Crystal & Space group & Functional & Average volume per atom [Å³/atom] & measured \\
\hline
orthorhombic PdHfSi & Pnma & DFT-LDA & 15 & volume 16.05 Å³/atom (diffraction) \\